Simulation summary

Q: What does r2SCAN+D3(BJ) give for Al3Ga4NAs6 (space group R3m, rhombohedral) (remark: doubtful: it includes the strain energy of another functional's geometry)?
A: The formation energy is -0.42 eV/atom.

Q: What does r²SCAN give for AlAg6Mg (space group P-6m2, hexagonal)?
A: The formation energy is -0.08 eV/atom.

Q: What does HSE give for SnInZnMg (space group P3m1, trigonal)?
A: The formation energy is 0.06 eV/atom.

Task: estimate the r²SCAN result for Al2Se3 (space group Cc, monoclinic).
Answer: formation energy -1.01 eV/atom
Experiment gives Al2Se3 (Cc) a formation enthalpy of -569 kJ/mol, or -1.18 eV/atom (298 K, thermochemical tables).

Q: What does PET-OMAD-S (machine-learned potential) give for SrMgAgBi (space group F-43m)?
A: The formation energy is -0.35 eV/atom.

Q: What does GGA-PBEsol give for BaEuIr2Ge6 (space group Amm2)?
A: The formation energy is -0.62 eV/atom.

Task: estimate the HSE06+D3(BJ) result for BiSb3S4Se2 (space group Cm).
Answer: formation energy -0.35 eV/atom

Task: estimate the AM05 result for NbPdS2 (space group P-6m2).
Answer: formation energy -0.84 eV/atom

Q: What does LAK give for AgAuSnO2 (space group C2/c) (remark: doubtful: it includes the strain energy of another functional's geometry)?
A: The formation energy is -0.78 eV/atom.

Q: What does MACE-MPA-0 (machine-learned potential) give for Y2S2Te (space group P-3m1, trigonal)?
A: The formation energy is -1.86 eV/atom.

Task: estimate the HSE result for Sc2O (space group P4/nmm, tetragonal).
Answer: formation energy -1.96 eV/atom

Task: estimate the SevenNet-l3i5 (machine-learned potential) result for YTiZr (space group P3m1).
Answer: formation energy 0.17 eV/atom

Q: What does r²SCAN give for Zn4S2SeTe (space group P3m1, trigonal)?
A: The formation energy is -0.79 eV/atom.

Q: What does GGA-PBEsol give for Zn2MgTe3 (space group Cmc2_1, orthorhombic)?
A: The formation energy is -0.53 eV/atom.

Task: estimate the r²SCAN result for Au3InSnBi (space group R3).
Answer: formation energy -0.04 eV/atom

Task: estimate the GGA-PBEsol result for CrMoWC3 (space group P-6, hexagonal).
Answer: formation energy -0.14 eV/atom

Task: estimate the r²SCAN result for Cu6Si2N (space group Fm-3m, cubic).
Answer: formation energy 0.29 eV/atom

Q: What does SevenNet-l3i5 (machine-learned potential) give for SrRbCsS2O8 (space group R3m, rhombohedral)?
A: The formation energy is -2.02 eV/atom.

Q: What does r2SCAN+D3(BJ) give for PdSr2O4 (space group Cmmm, orthorhombic)?
A: The formation energy is -2.00 eV/atom.

Q: What does LDA give for NiAuY (space group Imma, orthorhombic) (remark: doubtful: it includes the strain energy of another functional's geometry)?
A: The formation energy is -0.54 eV/atom.

Q: What does MACE-MPA-0 (machine-learned potential) give for CuNiTe (space group F-43m, cubic)?
A: The formation energy is -0.08 eV/atom.

Q: What does LDA give for AuAgNi8 (space group P2/m, monoclinic) (remark: doubtful: it includes the strain energy of another functional's geometry)?
A: The formation energy is 0.20 eV/atom.

Task: estimate the r²SCAN result for AuBaSi (space group P6_3/mmc, hexagonal).
Answer: formation energy -0.67 eV/atom

Q: What does HSE give for BiTlSe2 (space group R3m, rhombohedral)?
A: The formation energy is -0.46 eV/atom.